At the PBEsol level, In2PbI4 (C2/m) shows a hole mass (harmonic mean over directions) of 0.754 m_e.
At the HSE06 level, Au1 Sr1 Zn3 (No. 107) shows a volume of 21.4 Å³/atom.
According to r2SCAN+SOC, Ag1 Br4 Li3 (No. 121) has a volume of 26.2 Å³/atom.
According to RS-DDH, Al1 B7 N8 (No. 156) has a calculated band gap of 4.97 eV.
At the PET-MAD-S 1.6+D3(BJ) (machine-learned potential) level, Mg2TaN3 (C2/c) shows a bulk modulus of 144 GPa.
At the HISS level, La1 Mo2 O12 Y5 (No. 1) shows a net magnetic moment of 0.30 μB/atom.
According to PBEsol, Ta2Li (P21/m) (at 10 GPa) has a density of states within about 0.2 eV of the Fermi level of 0.854 states/eV per atom.
According to PBEsol, V2CSb (P63/mmc) has a density of states within about 0.2 eV of the Fermi level of 1.015 states/eV per atom, a shear modulus (Hill average) of 58.25 GPa, a Young's modulus (Hill average) of 156.3 GPa, an elastic constant C11 of 251.3 GPa, an elastic constant C12 of 135.2 GPa and an elastic constant C13 of 112.5 GPa.
At the PBEsol level, Cd1 Hg1 Se2 (No. 26) (remark: without LO-TO splitting) shows a highest zone-center phonon frequency of 188 cm-1.
At the LAK level, MgZnO2 (R3m) (at 2.5 GPa) shows a volume of 11.9 Å³/atom.
At the r2SCAN level, Ag5 Ba2 S1 Se5 Y1 (No. 8) shows a formation energy of -1.20 eV/atom.
At the SevenNet-l3i5 (machine-learned potential) level, VSi₂ (vanadium disilicide) (No. 70) (biaxially strained by -1% in the (100) plane) shows an energy relative to the unstrained cell of 2.382 meV/atom and a mean in-plane stress, positive in tension of -2.998 GPa.
According to optB88-vdW, As1 Ga1 In1 N1 (No. 156) has a volume of 20.0 Å³/atom.
According to PBEsol, B1 Ga1 N1 P1 (No. 156) (biaxially strained by -3.6% in the (0001) plane) (remark: without LO-TO splitting) has a highest zone-center phonon frequency of 927 cm-1.
According to r2SCAN+SOC, Ru3 Ta2 Ti1 (No. 123) has a formation energy of -0.52 eV/atom.
At the r2SCAN level, B1 Ga3 P4 (No. 115) shows a lattice constant a of 3.669 Å, a lattice constant c of 10.65 Å, a density of 3.981 g/cm³ and a mean distance to the nearest neighbour of 2.243 Å.
According to LDA, Fe3 V1 (No. 221) has a volume of 10.4 Å³/atom.
At the PBEsol level, Cu1 Ga1 Hg2 S1 Se3 (No. 1) shows a volume of 24.0 Å³/atom.
According to PBEsol+DMFT, VPt (P4/mmm) has a largest lasting moment of a d shell in the paramagnet of 0.343 μB, a largest instantaneous moment of a d shell of 1.944 μB and a mass enhancement of the quasiparticles of 1.395.
According to vdW-DF3-opt1, Hf3 S1 Se4 Te1 (No. 156) (+1% [112̄0] uniaxial strain, lateral dimensions fixed) has a calculated band gap of 0.00 eV.
According to HSE06, TiPtCu4 (F-43m) (+4.5% shear strain between [110] and [001]) has a calculated band gap of 0.00 eV.
At the PBEsol level, Li1 Os1 Pb1 Ta1 (No. 216) shows a bulk modulus of 176 GPa.
According to PBEsol, As2 B3 N1 (No. 36) has a static dielectric constant of 10.4.
At the rVV10 level, 1T-tin disulfide (biaxially strained by -1.6% in the (101̄0) plane) shows a volume of 23.0 Å³/atom.
According to LDA, WO₂ (tungsten dioxide) (No. 225) (biaxially strained by -1% in the (001) plane) has a volume of 9.6 Å³/atom. When unstrained WO2 (P21/c) is measured, the volume is 11.09 Å³/atom (diffraction).
At the M05-2X level, RbNaAg2Se2 (P-3m1) shows a calculated smallest direct gap of 3.500 eV.
According to LDA, Al1 Lu2 O6 Y1 (No. 148) has a calculated band gap of 3.91 eV.
At the PBEsol level, C1 N2 Nb1 Ti2 (No. 44) (remark: without LO-TO splitting) shows a highest zone-center phonon frequency of 679 cm-1.
At the HSE06 level, Ca1 Cl4 Cs1 Rb1 (No. 107) (biaxially strained by +1.2% in the (001) plane) shows a calculated band gap of 6.25 eV.
According to r2SCAN, S1 Ti2 (No. 164) has a phonon-limited resistivity at 300 K of 34.9 μΩ cm. When S1 Ti2 (Pnnm) is measured, the resistivity is 300 μΩ cm (293 K).
At the WC level, Y2HfN3 (C2/m) shows a density of states within about 0.4 eV of the Fermi level of 0.184 states/eV per atom.
According to MACE-MPA-0+D3(BJ) (machine-learned potential), Cd4 Te5 Zn1 (No. 160) has a lowest optical phonon at the zone centre (negative if imaginary) of 17.90 cm⁻¹.